Calculated properties

According to vdW-DF3-opt2, KTa2Te4 (C2/m) has a mean atomic volume of 29.3 Å^3/atom. According to HSE06, tetragonal Al3 Cu3 Se8 Si1 (P-4, tetragonal) has a mean atomic volume of 22.6 Å^3/atom. At the r2SCAN level, trigonal Ag3 Mg1 Y2 (P-3m1, trigonal) shows a mean atomic volume of 22.1 Å^3/atom. At the r2SCAN level, tetragonal Mn1 Mo1 O6 Sr2 (I4/mmm, tetragonal) shows a mean atomic volume of 12.2 Å^3/atom. As measured, Mn1 Mo1 O6 Sr2 (P21/c) has a volume of 12.81 Å³/atom (diffraction). At the HSE06 level, Al2GeO4F2 (Pnma) shows a mean atomic volume of 10.2 Å^3/atom. When Al2GeO4F2 (Pnma) is measured, the volume is 10.11 Å³/atom (302 K, diffraction). According to r2SCAN, Li2MgSi (P-43m) has a mean atomic volume of 16.0 Å^3/atom. According to r2SCAN, monoclinic Ca2 Li1 Nb3 O10 (P2₁/c, monoclinic) has a mean atomic volume of 12.7 Å^3/atom. At the r2SCAN+U level, orthorhombic Mo1 O7 Y3 (C222₁, orthorhombic) shows a mean atomic volume of 13.1 Å^3/atom. At the r2SCAN level, YHfCoAs2 (P63mc) shows a mean atomic volume of 18.7 Å^3/atom. According to r2SCAN+rVV10, orthorhombic Cd3 S4 Zn1 (Pmn2₁, orthorhombic) has a mean atomic volume of 23.5 Å^3/atom. According to r2SCAN, Ba3GeO4 (Pmn21) has a mean atomic volume of 20.4 Å^3/atom. According to r2SCAN, orthorhombic Ir5 Ta4 (Immm, orthorhombic) has a mean atomic volume of 15.8 Å^3/atom. At the r2SCAN+rVV10 level, monoclinic Cs1 Se3 Te1 (P2₁/c, monoclinic) shows a mean atomic volume of 33.6 Å^3/atom. According to r2SCANh, monoclinic Cu1 In1 Mg2 Se4 (Cm, monoclinic) has a mean atomic volume of 25.4 Å^3/atom. According to r2SCANh, monoclinic C1 Cl1 La1 N2 (P2₁/m, monoclinic) has a mean atomic volume of 16.0 Å^3/atom. When it is measured, the volume is 15.92 Å³/atom (diffraction). At the HSE06 level, AgGaTeSe (I212121) shows a mean atomic volume of 27.9 Å^3/atom.